[HSE] LiGeSbF6 [P3]: calculated minimum direct energy gap = 5.51 eV, calculated E_g (with SOC) = 5.19 eV, calculated smallest same-k valence-to-conduction gap with SOC = 5.35 eV
[HSE] ZnGaAlO4 [Imma]: calculated minimum direct energy gap = 5.19 eV, calculated E_g (with SOC) = 5.10 eV
[HSE] Ba2YbTaO6 [Fm-3m]: calculated minimum direct energy gap = 5.02 eV
[HSE] RbMnHP3O10 [C2]: calculated minimum direct energy gap = 2.87 eV
[HSE] Ag2Nb4O11 [R-3c]: calculated minimum direct energy gap = 3.60 eV, calculated E_g (with SOC) = 3.54 eV [measured: Ag2Nb4O11 (R3c): smallest direct gap 3.3 eV (powder, UV-visible diffuse reflectance), band gap 3.1 eV]
[HSE] FrRbVS3 [C2/m]: calculated minimum direct energy gap = 2.15 eV, calculated E_g (with SOC) = 2.04 eV, calculated smallest same-k valence-to-conduction gap with SOC = 2.15 eV
[HSE] Sr2SnS3F2 [Pnma]: calculated minimum direct energy gap = 3.21 eV, calculated E_g (with SOC) = 3.18 eV, calculated smallest same-k valence-to-conduction gap with SOC = 3.18 eV [measured: Sr2SnS3F2 (orthorhombic): band gap 3.06 eV]
[HSE] RbKSiSeS2 [C2/m]: calculated minimum direct energy gap = 3.61 eV, calculated E_g (with SOC) = 3.39 eV
[HSE] cotunnite HfO2: calculated minimum direct energy gap = 4.98 eV, calculated E_g (with SOC) = 4.92 eV, calculated smallest same-k valence-to-conduction gap with SOC = 4.92 eV [measured: HfO2 (monoclinic, P21/c): band gap 5.8 eV; HfO2 (phase not stated): smallest direct gap 5.9 eV]
[HSE] MnFe2I8 [C2/m]: calculated minimum direct energy gap = 2.09 eV, calculated E_g (with SOC) = 1.93 eV
[r²SCAN] BiHP4O12 [P-1]: calculated minimum direct energy gap = 5.79 eV, calculated E_g (with SOC) = 4.66 eV
[HSE] C8H24FeGe4N2S10 [I-4]: calculated minimum direct energy gap = 3.12 eV